Calculated properties

[HSE06] Hf3SiO8 (I-42m): theoretical energy band gap = 6.30 eV
[LDA] chalcopyrite CuAlSe2 (I-42d): theoretical energy band gap = 1.19 eV; vs measured: band gap 2.71 eV (chalcopyrite)
[BLYP] A15 V3Ge (Pm-3n), +1.5% uniaxial strain along [110]: theoretical energy band gap = 0.00 eV; vs measured: unstrained V3Ge (Pm-3n): band gap 0 eV (a metal, no gap)
[r2SCAN] CuBSSe (Cc): theoretical energy band gap = 1.65 eV
[HSE06] C12H4I4Se2S4 (P-1), pressure: 6 GPa: theoretical energy band gap = 0.22 eV
[HSE06] Zr3Ni4Ge2Si2 (Immm), +3% biaxial strain in the (010) plane, other dimensions held: theoretical energy band gap = 0.00 eV
[AM05] Pb5SnS5Se (Pm), ε_[100] = +2%, uniaxial: theoretical energy band gap = 0.47 eV
[LAK] BaSr2RuSb2O6 (P3m1), +1% biaxial strain parallel to (0001): theoretical energy band gap = 0.00 eV